DFT results

naquite (FeSi), at 8 gigapascals
functional: MACE-MPA-0 (machine-learned potential)
volume: 10.3 Å³/atom

Ga6PAs5 in Cm
functional: HSE06@PBE
calculated band-gap energy: 1.13 eV

MgHgS2 in R3m, -0.8% uniaxial strain along [11-20]
functional: PBE+D3
lowest ω_opt(Γ) (< 0 if imaginary): 47.29 cm^-1

Cu2NbBiO6 in R-3
functional: GGA-PBEsol
remark: doubtful: it includes the strain energy of another functional's geometry
formation energy: -1.39 eV/atom

YTe in P63/mmc
functional: GGA-PBE
volume: 29.7 Å³/atom
lab value: YTe (Fm-3m): volume = 28.30 Å³/atom (diffraction)

Ni3Al in Fm-3m, at 3 gigapascals
functional: LAK
volume: 11.3 Å³/atom

ordered PbSe0.5Te0.5 in Pm, (010) biaxial strain, ε = +1.5%
functional: r²SCAN
average electron effective mass: 0.20 m₀

KHgBr3 in R-3c
functional: PET-OMat-S (machine-learned potential)
remark: without LO-TO splitting
highest Γ-point phonon frequency: 147 cm^-1

ordered SnS0.25Se0.25Te0.5 in P2/m, lattice fixed to that of Pb4SSeTe2
functional: GGA-PBE
G_H: 23.28 GPa
Hill-averaged Young's modulus: 56.24 GPa

CrPS4, 2D slab
functional: HSE03
valence band maximum below the vacuum level: 6.44 eV

CrHf4NbN6 in P-3m1, [0001] axis strained uniaxially by -1.2%
functional: PET-OMat-S (machine-learned potential)
volume: 11.0 Å³/atom

Sn3SSeTe in Cm
functional: GGA-PBE
volume: 29.7 Å³/atom

Pb2AlNbO6 in P4/mmm, (001) biaxial strain, ε = +1%
functional: DFT-LDA
calculated E_g (direct): 0.668 eV

SnSi7 in P-43m
functional: optB88-vdW
calculated E_g (direct): 0.444 eV

Ni6BSi2 in P-62m, -0.8% uniaxial strain along [0001]
functional: GGA-PBE
DOS near E_F (about ±0.2 eV): 0.447 states/eV per atom

RuGe in Pm-3m, [001] axis strained uniaxially by +2.4%
functional: GGA-PBEsol
lowest ω_opt(Γ) (< 0 if imaginary): 162.9 cm^-1

wurtzite LiF in P63mc
functional: PBE0@PBE
calculated band-gap energy: 10.64 eV
lab value: LiF (Fm-3m): optical gap = 12.61 eV (at an unstated temperature)

α-NaCoO2, at 10 gigapascals
functional: GGA-PBE
remark: without LO-TO splitting
highest Γ-point phonon frequency: 593 cm^-1
lab value: NaCoO2 (R-3m) at ambient pressure: highest zone-centre phonon = 586 cm⁻¹ (powder, Raman scattering)

LuScO2Br2 in P4mm, -3.6% biaxial strain in the (001) plane
functional: PBE0
calculated band-gap energy: 5.87 eV

ordered GaTe0.5Se0.5 in P-3m1, (0001) biaxial strain, ε = +2.4%
functional: PBE+D3(BJ)
volume: 28.1 Å³/atom

ordered BaZr0.5Ti0.5O3 in Fm-3m, [001] axis strained uniaxially by +1%
functional: DFT-LDA
strain energy: 1.060 meV atom⁻¹
σ (uniaxial, tension positive): 2.843 GPa

defect chalcopyrite HgAl2Se4, ε_biax = +3% in the (110) plane, all other strains zero
functional: GGA-PBEsol
strain energy: 11.70 meV atom⁻¹
average in-plane normal stress (+ tensile, − compressive): 2.354 GPa

ordered Cd0.5Zn0.5Te in P3m1, ε_biax = +1.5% in the (0001) plane, all other strains zero
functional: PBE+D3(BJ)
average electron effective mass: 0.07 m₀

ordered Rb0.5Na0.5LiO in Pmn21, uniaxial strain ∥ [001]: +2.4%, transverse dimensions constant
functional: GGA-PBEsol
calculated band-gap energy: 1.59 eV

Mg2TlAlCl8 in Cmmm, at 1.5 gigapascals
functional: GGA-PBEsol
remark: doubtful
hole eff. mass (directional harmonic avg.): 0.585 m₀

Mg3CdO4 in Pm-3m, on the lattice of Mg3ZnO4
functional: HSEsol
calculated E_g (direct): 5.475 eV

TaV2MoO6 in R3
functional: GGA-PBE
remark: doubtful
highest spin moment of any atom: 1.895 Bohr magnetons

Bi2Ga4Se6Te3, 2D slab
functional: RPBE
formation energy: -0.32 eV/atom

θ-CuGa2 in P4/mmm, (001) biaxial strain, ε = -2.25%
functional: MACE-MPA-0 (machine-learned potential)
remark: without LO-TO splitting
highest Γ-point phonon frequency: 198 cm^-1

BN in P-6m2, -0.8% biaxial strain in the (0001) plane
functional: GFN1-xTB (tight binding)
remark: without LO-TO splitting
highest Γ-point phonon frequency: 1303 cm^-1
lab value: unstrained BN (hexagonal, P63/mmc): highest zone-centre phonon = 1370 cm⁻¹ (Lorentz oscillator parameters from literature infrared data)

ordered GeS0.25Se0.75 in Pm, [010] axis strained uniaxially by +0.5%
functional: HSE06@PBE
remark: doubtful: the step to a band edge, which was taken from another method's bands, may not hold here
calculated band-gap energy: 1.31 eV
lab value: GeS0.25Se0.75 (alloy, Pnma): band gap = 1.27 eV (nanostructure, diffuse reflectance)

Au2Pt in P63/mmc
functional: PET-OMat-S (machine-learned potential)
volume: 17.4 Å³/atom